Calculated properties

Calculations on GdSi (space group Pnma, No. 62) with HSE06 yield a volume of 22 Å³/atom. As measured, it has a volume of 22.12 Å³/atom (diffraction).
With rVV10, we obtain for MnIrSn (space group F-43m) a volume of 20 Å³/atom. In experiments on MnIrSn (F-43m), the volume is 19.69 Å³/atom (diffraction).